With HSE06, we obtain for trigonal Ba$_{2}$Cl$_{6}$Mg (P-3, #147) a calculated E$_{gap}$ of 6.85 eV.
With r2SCAN, we obtain for trigonal B$_{24}$Ga$_{8}$Hf$_{24}$In$_{7}$ (P321, #150) a calculated E$_{gap}$ of 0.00 eV.
With HSE06, we obtain for rhombohedral Ca$_{4}$CoLa$_{3}$Mn$_{7}$O$_{24}$ (R3, #146) a calculated E$_{gap}$ of 2.30 eV.
Calculations on orthorhombic C$_{2}$Nb$_{2}$Zr (Fddd, #70) with r2SCAN yield a calculated E$_{gap}$ of 0.00 eV.
With HSE06, we obtain for monoclinic LiNa$_{2}$NbO$_{4}$ (P2/c, #13) a calculated E$_{gap}$ of 5.68 eV.
Calculations on Cs2Rb2Ge4Ta2O15 (C2) with PBEsol yield a calculated E$_{gap}$ of 3.27 eV.
Calculations on trigonal B$_{9}$Mg$_{2}$N$_{9}$Na$_{4}$Se$_{16}$Sn$_{6}$ (P3m1, #156) with HSE06 yield a calculated E$_{gap}$ of 1.03 eV.
Calculations on triclinic AgB$_{4}$Cd$_{4}$F$_{28}$Sc (P-1, #2) with HSEsol yield a calculated E$_{gap}$ of 2.06 eV.
Calculations on monoclinic GaLuO$_{4}$Zn (P2/m, #10) with HSE06 yield a calculated E$_{gap}$ of 3.85 eV.
With HSE06, we obtain for tetragonal O$_{3}$SiZn (P4/mbm, #127) a calculated E$_{gap}$ of 4.76 eV.
With r2SCAN, we obtain for K2BaLa2Ti4O13 (I4/mmm) a calculated E$_{gap}$ of 2.36 eV.
Calculations on Mg2TeO5 (Cmcm) with HSE06 yield a calculated E$_{gap}$ of 4.31 eV.
With HSE06, we obtain for Nd8O9Se3 (P21/m) (remark: 4f levels left out) a calculated E$_{gap}$ of 3.74 eV.
Calculations on Sc3InS6 (R3) with HSE06 yield a calculated E$_{gap}$ of 2.41 eV.
Calculations on orthorhombic Ge$_{2}$Mg$_{5}$Te$_{2}$ (Cmce, #64) with HSE06 yield a calculated E$_{gap}$ of 0.00 eV.
With HSE06, we obtain for monoclinic C$_{6}$O$_{11}$S (Pc, #7) a calculated E$_{gap}$ of 6.12 eV.
Calculations on wurtzite-stannite CdCu$_{2}$GeS$_{4}$ (Pmn2$_{1}$, #31) with r2SCAN yield a calculated E$_{gap}$ of 0.81 eV. Measurements on CdCu2GeS4 (Pmn21) find a band gap of 2.05 eV (orthorhombic wurtzite-like, quoted from earlier experiment).
Calculations on rhombohedral B$_{4}$BiO$_{12}$Sc$_{3}$ (R3, #146) with HSE06 yield a calculated E$_{gap}$ of 5.37 eV.
With HSE06, we obtain for trigonal Ba$_{2}$CaH$_{6}$ (P-3m1, #164) a calculated E$_{gap}$ of 3.07 eV.
With HSE06, we obtain for monoclinic O$_{9}$Ta$_{2}$Ti$_{2}$ (C2/c, #15) a calculated E$_{gap}$ of 3.94 eV.
Calculations on monoclinic ordered Ge$_{0.5}$Si$_{0.5}$O$_{2}$ (C2, #5) with HSE06 yield a calculated E$_{gap}$ of 6.18 eV.
With r2SCAN, we obtain for orthorhombic HLuO$_{2}$ (Amm2, #38) a calculated E$_{gap}$ of 3.44 eV.
With r²SCAN+rVV10, we obtain for KInSb (P-3m1) a calculated E$_{gap}$ of 0.00 eV.
Calculations on orthorhombic Ge$_{6}$La$_{2}$Pd (Cmce, #64) with r2SCAN yield a calculated E$_{gap}$ of 0.00 eV.